When PbSrTi2O6 (space group No. 99) (+3% axial strain in the [110] direction) is calculated with WC (remark: doubtful), the hole conductivity effective mass (directional harmonic mean) is 1.465 m0.
We ran PBE on a 2D slab of V3GeSe8 (isotropic in-plane strain of +2.4%) and found that its computed bandgap energy is 0.00 eV.
We ran PBEsol on CoFe (space group No. 166) and found that its V/N is 10.8 Å^3/atom. In the lab, CoFe (Pm-3m) shows a volume of 11.66 Å³/atom (diffraction).
When LaMnSi2 (space group No. 63) (-2% (010) biaxial strain) is calculated with PBEsol, the lattice constant a is 4.025 Å, the cell length b is 17.81 Å, the c-axis length is 3.912 Å, the ρ_calc is 5.921 g/cm³, the mean NN distance is 2.513 Å and the minimum first-shell distance around Mn is 2.328 Å. As measured, LaMnSi2 (Cmcm) has a = 4.191, b = 17.68, c = 4.073 Å (293 K, diffraction, on the paper's own axes).
When Zn2AsBr (space group P2) is calculated with HSE06@PBE, the computed bandgap energy is 1.19 eV.
We ran AM05 on CsLiWO4 (space group No. 216) and found that its bulk modulus B is 38 GPa.
We ran PBEsol on CdPbSTe (space group No. 160) and found that its lowest optical phonon frequency at Γ (imaginary shown as negative) is 64.04 1/cm.
When CoPdNiSi6 (space group No. 44) (+1.6% axial strain in the [010] direction) is calculated with MACE-MPA-0 (machine-learned potential), the V/N is 14.2 Å^3/atom.
We ran PBEsol on Cu3Al (space group P4/mmm) (remark: without LO-TO splitting) and found that its ω_max(Γ) is 305 1/cm.
When Cs2YAgCl6 (space group No. 225) (+2% (001) biaxial strain) is calculated with HSE06@PBE, the computed bandgap energy is 5.29 eV.
When YInAl2N4 (space group No. 123) (fixed ScInAl2N4 cell) is calculated with PET-OMat-S+D3(BJ) (machine-learned potential), the single-crystal elastic constant C44 is 141.9 GPa, the isotropic Poisson ratio (VRH) is 0.254, the v_L (polycrystal) is 8.762 km s⁻¹, the S-wave velocity of the polycrystalline material is 5.029 km s⁻¹ and the Debye temperature derived from elastic moduli is 763.0 K.
We ran PET-OMAD-S (machine-learned potential) on GaSbTe3 (space group No. 12) (remark: doubtful: it includes the strain energy of another functional's geometry) and found that its ΔE_f is -0.09 eV atom⁻¹.
We ran r2SCAN on Ni3TeP3Cl3 (space group No. 146) and found that its DOS near E_F (about ±0.2 eV) is 0.603 states/eV per atom.
We ran RPBE on PtNi3Ge2Si2 (space group No. 6) and found that its DOS near E_F (about ±0.2 eV) is 0.341 states/eV per atom.
When A15 Cr3Ir (+0.8% axial strain in the [110] direction) is calculated with PET-OMAD-S (machine-learned potential), the E_strain is 0.527 meV/atom and the uniaxial stress (tension positive) is 1.759 GPa.
When monoclinic ZrO2 (space group P21/c) (-1.6% biaxial strain in the (100) plane) is calculated with PBE, the lattice constant a is 5.254 Å, the cell length b is 5.161 Å, the c-axis length is 5.294 Å, the ρ_calc is 5.784 g/cm³, the mean NN distance is 2.086 Å and the minimum first-shell distance around Zr is 2.052 Å. In experiments on ZrO2 (P21/c), a = 5.147, b = 5.205, c = 5.319 Å (powder XRD, on the paper's own axes). In experiments on unstrained ZrO2 (monoclinic, P21/c), the density is 5.65 g/cm³.